HSE06 predicts that a Gd(Pb) center in rock-salt lead(II) selenide (space group Fm-3m) (1-in-16 replacement) has a calculated widest gap near the Fermi level of 0.767 eV and a calculated gap between filled and empty levels of 0.000 eV. Measurements on undoped PbSe (Fm-3m) find a band gap of 0.28 eV (300 K, direct).

HSE06 predicts that Ti substituting for Lu in scheelite-type LuVO4 (space group I41/a) (1 in 4) (remark: doubtful) has a calculated widest gap near the Fermi level of 2.261 eV. In experiments on LuVO4 (I41/amd), the optical gap is 3.76 eV (at an unstated temperature, by optical absorption, on a single crystal).

DD-r²SCANH predicts that a Ge(P) center in aluminium phosphate (space group Cmcm) (1-in-8 replacement) has a calculated widest gap near the Fermi level of 6.120 eV, a net spin moment of the cell of 1 μB and a largest spin moment on one atom of 0.391 μB. Measurements on undoped AlPO4 (phase not stated) find an optical gap of 8.1 eV.

HSE06 predicts that AgCsO (space group I4/mmm) has a calculated widest gap near the Fermi level of 2.759 eV and a calculated gap between filled and empty levels of 2.759 eV.

HSE06 gives Sn substituting for Si (11-fold site) in Fe3Al2Si3 (space group P-1) (16.7% Sn) a calculated widest gap near the Fermi level of 0.830 eV and a calculated gap between filled and empty levels of 0.830 eV. Measurements on undoped Fe3Al2Si3 (P-1) find a band gap of 0.18 eV (polycrystal, Arrhenius plot of resistivity).

DSH predicts that a Mo(La) center (site 1 of 2) in W2La2O9 (space group P-1) (1-in-4 replacement) has a calculated widest gap near the Fermi level of 3.643 eV, a calculated gap between filled and empty levels of 3.643 eV, a net spin moment of the cell of 3 μB and a largest spin moment on one atom of 1.830 μB.

LDA gives a neutral v(O) center in InZnNO (space group Pca21) (32-site supercell) a calculated widest gap near the Fermi level of 1.102 eV and a calculated gap between filled and empty levels of 1.102 eV.

HSE06 gives a neutral Br(Sb) center in Ca3SbBr3 (space group Pm-3m) (28-site supercell) a calculated widest gap near the Fermi level of 2.692 eV and a calculated gap between filled and empty levels of 0.000 eV.

PBEsol gives a neutral v(N) center (site 4 of 4) in ordered Si0.5Ge1.5N2O (space group P1) (30-site supercell) (remark: doubtful: the cell isn't fully relaxed) a calculated widest gap near the Fermi level of 1.489 eV and a calculated gap between filled and empty levels of 0.321 eV.

v2-sregTM predicts that a neutral v(Sc) center (site 2 of 2) in In3Sc4N7 (space group Immm) (28-site supercell) (remark: doubtful: the moment doesn't fit the electron count, so bands are partly filled on this k-mesh) has a calculated widest gap near the Fermi level of 1.420 eV and a calculated gap between filled and empty levels of 0.000 eV.

HSE06 gives SnHgAg2Te4 (space group I-42m) a calculated widest gap near the Fermi level of 0.271 eV and a calculated gap between filled and empty levels of 0.271 eV.

optB88-vdW predicts that VHfF6 (space group Fm-3m) has a calculated widest gap near the Fermi level of 5.296 eV and a calculated gap between filled and empty levels of 1.610 eV.